trigonal GaAl2N3 (space group P3m1)
functional: DFT (PBEsol)
remark: without LO-TO splitting
maximum zone-center phonon frequency (no LO-TO splitting): 823 cm⁻¹

monoclinic InGaAlN3 (space group Cm)
functional: PET-OMat-S+D3(BJ) (machine-learned potential)
remark: without LO-TO splitting
maximum zone-center phonon frequency (no LO-TO splitting): 744 cm⁻¹

trigonal GaAlBP3 (space group P3m1)
functional: PET-MAD-S 1.6 (machine-learned potential)
remark: without LO-TO splitting
maximum zone-center phonon frequency (no LO-TO splitting): 708 cm⁻¹

wurtzite SiGe (space group P63mc), +0.8% biaxial strain in the (10-10) plane
functional: GFN1-xTB (tight binding)
remark: without LO-TO splitting
maximum zone-center phonon frequency (no LO-TO splitting): 329 cm⁻¹
experiment: Si0.5Ge0.5 (diamond-type random alloy, Fd-3m): highest zone-centre phonon = 490 cm⁻¹ (film, 300 K, Raman scattering)

cubic PbSrTi2O6 (space group Fm-3m)
functional: DFT (PBEsol)
remark: without LO-TO splitting
maximum zone-center phonon frequency (no LO-TO splitting): 813 cm⁻¹

wurtzite gallium phosphide, ε_biax = +4.5% in the (11-20) plane, all other strains zero
functional: DFT (PBEsol)
remark: without LO-TO splitting
maximum zone-center phonon frequency (no LO-TO splitting): 329 cm⁻¹
experiment: unstrained GaP (zincblende, F-43m): highest zone-centre phonon = 365 cm⁻¹ (quoted experimental phonon frequency)

trigonal Cd3SeTe2 (space group P3m1)
functional: DFT (LDA)
remark: without LO-TO splitting
maximum zone-center phonon frequency (no LO-TO splitting): 188 cm⁻¹

aluminum nitride (AlN), lattice parameters set to GaN values
functional: PET-OMat-S+D3(BJ) (machine-learned potential)
remark: without LO-TO splitting
maximum zone-center phonon frequency (no LO-TO splitting): 644 cm⁻¹
experiment: AlN (F-43m): highest zone-centre phonon = 646 cm⁻¹ (film, infrared spectroscopic ellipsometry)